Cd$_5$OTe$_4$ (space group I-4m2) was studied in r²SCAN, where its K$_0$ equals 48 GPa.

C4H12I4N2 (space group P-1) (at 3 GPa) was studied in HSE06+D3, where its computed energy band gap equals 2.64 eV.

Within r²SCAN, CaN$_2$Ti (space group P3m1) is found to have a hole conductivity effective mass (directional harmonic mean) of 0.713 m_e.

Co$_8$In$_3$Mn$_4$Zn (space group Pm-3m) (biaxial ε$_∥$ = -0.5%, (110) plane) was studied in GGA-PBEsol, where its density of states within about 0.4 eV of the Fermi energy equals 1.001 states/eV per atom, its spin polarization around the Fermi energy equals 26.19 %, its largest on-site spin moment equals 3.160 μ_B, its strain energy equals 0.661 meV atom⁻¹ and its average in-plane stress (tensile positive) equals -1.835 GPa.

Within r2SCAN+rVV10, CCuY (space group P4$_2$/mmc) is found to have a density of states within about 0.2 eV of the Fermi energy of 0.214 states/eV per atom.

Hf$_4$Mo (space group C2/m) was studied in r²SCAN, where its mass density equals 12.95 g/cm^3, its mean NN distance equals 2.765 Å, its lattice parameter a equals 14.10 Å, its lattice parameter b equals 4.828 Å, its unit cell dimension c equals 3.125 Å and its conventional-cell β equals 102.5 deg.

Mn4FeRu3Ni4Ga4 (space group P-43m) (+0.75% uniaxial strain along [111]) was studied in r2SCAN+rVV10, where its density of states within about 0.4 eV of the Fermi energy equals 0.520 states/eV per atom, its spin polarization around the Fermi energy equals 61.68 % and its largest on-site spin moment equals 3.438 μ_B.

As measured, F6GaLiRb2 (R-3m) has a volume of 14.17 Å³/atom (diffraction). F$_6$GaLiRb$_2$ (space group Fm-3m) was studied in DFT-LDA, where its cell volume per atom equals 12.6 Å³/atom.

CS2 (space group P42/mnm) was studied in HSE06+D3 (remark: doubtful), where its hole conductivity effective mass (directional harmonic mean) equals 1.118 m_e.

Al$_6$Co$_5$Pd (space group Cmmm) (+0.5% [010] uniaxial strain) was studied in PET-OMat-S (machine-learned potential), where its cell volume per atom equals 12.2 Å³/atom.

Within HSE06+BSE, O$_6$ScTaZr (space group P4$_2$nm) is found to have a lowest direct exciton binding energy of 0.457 eV and a refractive index n at 589 nm with electron-hole interaction of 2.332.

CdPb$_3$Te$_4$ (space group R-3m) (biaxial ε$_∥$ = +2.4%, (0001) plane) was studied in r²SCAN, where its cell volume per atom equals 33.8 Å³/atom.

Within DFT-LDA, ordered Cd$_{0.2}$Hg$_{0.8}$S$_{0.4}$Se$_{0.6}$ (space group Imm2) is found to have a cell volume per atom of 26.7 Å³/atom.

C$_2$N$_2$O$_6$S$_2$ (space group C2/c) (under 6 GPa pressure) was studied in HISS (remark: doubtful), where its hole conductivity effective mass (directional harmonic mean) equals 4.647 m_e.

Within MACE-MPA-0 (machine-learned potential), PdS (space group P63/mmc) (+2% biaxial strain in the (0001) plane) is found to have a minimum optical phonon frequency ω$_{min}$ at the Γ point (imaginary modes negative) of 55.45 1/cm.

When unstrained SeSn (Fm-3m) is measured, the volume is 27.27 Å³/atom (diffraction). SeSn (space group I4/m) (biaxial ε$_∥$ = +1.6%, (001) plane) was studied in HSE, where its cell volume per atom equals 35.5 Å³/atom.

Within MGGAC, FeMnO$_3$ (space group P2$_1$/m) (under 12 GPa pressure) is found to have a total magnetic moment per atom of 1.40 Bohr magnetons per atom.

SrGeF6 (space group R-3m) was studied in r²SCAN, where its elastic modulus C$_{13}$ equals 32.87 GPa, its elastic modulus C$_{33}$ equals 142.7 GPa, its elastic modulus C$_{44}$ equals 24.08 GPa, its polycrystalline Poisson's ratio ν (Hill average) equals 0.318, its polycrystalline P-wave velocity equals 4.765 km s⁻¹ and its transverse elastic wave velocity in the polycrystal equals 2.463 km s⁻¹.

MoNb$_2$NiTi$_2$ (space group P4mm) (biaxial ε$_∥$ = -3%, (110) plane) was studied in GGA-PBEsol, where its density of states within about 0.2 eV of the Fermi energy equals 1.060 states/eV per atom, its strain energy equals 16.52 meV atom⁻¹ and its average in-plane stress (tensile positive) equals -6.361 GPa.

Br$_6$PtSr (space group R-3) was studied in AM05 (remark: without LO-TO splitting), where its maximum zone-center phonon frequency (no LO-TO splitting) equals 228 1/cm.

Within SevenNet-0 (machine-learned potential), Nb8Cd (space group I4/mmm) is found to have a K$_0$ of 149 GPa.

Within HSE, MgTiF6 (space group P-31c) (+3% uniaxial strain along [0001]) is found to have a computed lowest direct band-gap energy E$_{dir}$ of 6.993 eV, a strain energy of 3.326 meV atom⁻¹ and a uniaxial stress σ (positive in tension) of 3.150 GPa.

CGe$_6$Si$_5$ (space group Pm) was studied in r²SCAN, where its mass density equals 4.144 g/cm^3, its mean NN distance equals 2.242 Å, its lattice parameter a equals 6.604 Å, its lattice parameter b equals 3.822 Å, its unit cell dimension c equals 9.338 Å and its conventional-cell β equals 90.15 deg.

Within GGA-PBEsol, BaCrO$_6$SnSr (space group F-43m) (biaxial ε$_∥$ = -3%, (001) plane) is found to have a total magnetic moment per atom of 0.20 Bohr magnetons per atom.

C$_2$SeSnZr$_4$ (space group P-6m2) was studied in SevenNet-l3i5 (machine-learned potential), where its polycrystalline shear modulus in the Voigt-Reuss-Hill approximation equals 64.20 GPa, its Young's modulus (Voigt–Reuss–Hill average) equals 167.6 GPa, its elastic modulus C$_{11}$ equals 225.2 GPa, its elastic modulus C$_{12}$ equals 92.94 GPa, its elastic modulus C$_{13}$ equals 104.2 GPa and its elastic modulus C$_{33}$ equals 236.9 GPa.

Within r²SCAN, AsC$_2$SeSn$_4$ (space group P-6m2) is found to have a density of states within about 0.2 eV of the Fermi energy of 0.220 states/eV per atom.

NiSi$_4$Ta$_2$Ti (space group Pm) was studied in GGA-PBEsol, where its formation enthalpy equals -0.48 eV per atom.

C$_5$Si$_2$TiV$_2$ (space group P3m1) (biaxial ε$_∥$ = -0.5%, (0001) plane) was studied in PET-MAD-S 1.6 (machine-learned potential), where its cell volume per atom equals 11.3 Å³/atom.

InLaZn$_2$ (space group Cmcm) was studied in OFR2, where its density of states within about 0.2 eV of the Fermi energy equals 0.357 states/eV per atom.

Within HSE, ZrSn2PtS8 (space group P3m1) (+3% uniaxial strain along [1-100]) is found to have a computed energy band gap of 1.30 eV.

Within PET-OMAD-S (machine-learned potential), AsInSr (space group P-6m2) is found to have a formation enthalpy of -0.58 eV per atom.

Within HSE, AlSiO3 (space group P-31m) (-2% uniaxial strain along [1-100]) is found to have a computed lowest direct band-gap energy E$_{dir}$ of 7.212 eV, a hole conductivity effective mass (directional harmonic mean) of 0.791 m_e, a strain energy of 4.643 meV atom⁻¹ and a uniaxial stress σ (positive in tension) of -7.006 GPa.